First-principles data

* monoclinic Zn8Se3Te5 (Cm), neutral Se_Te center (site 3 of 5), cell size N_atoms = 32: DFT (PBEsol) mean radial displacement of the defect's first coordination shell (positive outward) -0.120 angstrom, largest host-atom relaxation distance 0.126 angstrom
* (100) tetragonal HfGeTe surface (P4/nmm), 5.8 Å thick layer: SOGGA density of states N(E) averaged over approximately EF ± 0.2 eV 0.760 states/eV per atom
* (010) orthorhombic GeSi3C3Sn surface (Amm2), 6.9 Å thick layer: hybrid DFT (HSE06) workfunction 4.8 eV
* Fe2Pd8Au, (001) surface slab, film thickness ~12 Å, plane indexed on the ordered lattice: DFT (PBEsol) density of states N(E) averaged over approximately EF ± 0.2 eV 0.771 states/eV per atom, spin polarization around the Fermi energy -44.60 %, largest atomic spin magnetic moment 3.391 μ_B
* trigonal Sr5Nb4O15 (P-3m1): PET-OMAD-S (machine-learned potential) atomic volume 13 A^3/atom [measured: Sr5Nb4O15 (P-3c1): volume = 13.30 Å³/atom (293 K, diffraction)]
* CdI2-type NiO2: DD-r2SCANH computed largest spacing between adjacent energy levels near the Fermi level 2.257 eV, computed E_gap (HOMO-LUMO) 2.257 eV
* tetragonal SrAu2Ag2 (I4/mmm): DFT (PBEsol) wavenumber of the lowest-lying optical phonon at the Brillouin zone centre (negative if imaginary) 66.61 1/cm
* orthorhombic Pd5AuCu4 (Amm2): DFT (r2SCAN) computed electronic band gap 0.0 eV